Computed values

Q: What does GGA-PBEsol give for FrRbO$_4$ (francium rubidium oxide) in C2/m?
A: The DOS near E$_F$ (about ±0.2 eV) is 1.838 states/eV per atom, the polycrystalline shear modulus in the Voigt-Reuss-Hill approximation is 7.92 GPa, the polycrystalline Young's modulus (Hill) is 20.93 GPa, the Poisson's ratio (Hill) is 0.321, the longitudinal sound velocity v$_l$ (polycrystalline) is 2.468 km s⁻¹ and the transverse elastic wave velocity in the polycrystal is 1.266 km s⁻¹.

Q: What does DFT-LDA give for an intermetallic Mg$_8$In$_3$(001) slab in C2/m (t$_{film}$ = 11.1 Å)?
A: The DOS near E$_F$ (about ±0.2 eV) is 0.507 states/eV per atom.

Q: What does r2SCAN meta-GGA give for an intermetallic Au$_8$In(100) slab in C2/m (t$_{film}$ = 8.6 Å) (remark: doubtful)?
A: The DOS near E$_F$ (about ±0.2 eV) is 0.323 states/eV per atom.

Q: What does GGA-PBEsol give for an intermetallic ZrIrCuAl(110) slab in F$\bar{4}$3m (t$_{film}$ = 8.9 Å)?
A: The DOS near E$_F$ (about ±0.2 eV) is 0.605 states/eV per atom.

Task: estimate the r2SCAN meta-GGA result for the (10-10) surface of MoNiAs in P-62m (20.6 Å film).
Answer: DOS near E$_F$ (about ±0.2 eV) 0.709 states/eV per atom

Task: estimate the OFR2 result for FePbO$_3$ (iron lead oxide) in R$\bar{3}$.
Answer: DOS near E$_F$ (about ±0.2 eV) 0.471 states/eV per atom, spin polarization near the Fermi level -100 % and max. atomic spin moment m$_s$ 1.617 μB
When FePbO3 (charge-ordered orthorhombic perovskite superstructure, Cmcm) is measured, the ordered moment is 3.8 μB (for Fe, 2 K, neutron powder diffraction).

Task: estimate the GGA-PBEsol result for an Al$_3$Au$_2$NiZrSc$_2$(010) slab in Amm2 (t$_{film}$ = 6.2 Å).
Answer: DOS near E$_F$ (about ±0.2 eV) 0.989 states/eV per atom

Q: What does r2SCAN meta-GGA give for a film, in (101) orientation, of intermetallic Mg$_5$Y (approximately 13 Å in thickness, {301}-oriented with respect to the parent tetragonal axes)?
A: The DOS near E$_F$ (about ±0.2 eV) is 0.688 states/eV per atom.

Q: What does HSE06 hybrid DFT give for an intermetallic MoCo$_3$Al$_2$(110) slab in P4/mmm (t$_{film}$ = 9.7 Å)?
A: The DOS near E$_F$ (about ±0.2 eV) is 0.409 states/eV per atom.

Task: estimate the BEEF-vdW result for an intermetallic Nb$_5$Mo$_4$(10$\bar{1}$0) slab in P$\bar{3}$m1 (t$_{film}$ = 7.8 Å).
Answer: DOS near E$_F$ (about ±0.2 eV) 0.929 states/eV per atom

Q: What does rev-vdW-DF2 give for the (110) surface of Mg3RhCu2 in P4/mmm (8.9 Å film) (remark: doubtful)?
A: The DOS near E$_F$ (about ±0.2 eV) is 0.638 states/eV per atom.

Task: estimate the HSE06 hybrid DFT result for a film, in (100) orientation, of intermetallic PdAuAg (film thickness ~9 Å, plane indexed on the ordered lattice, Cu replacing the outermost Ag atoms).
Answer: DOS near E$_F$ (about ±0.2 eV) 0.250 states/eV per atom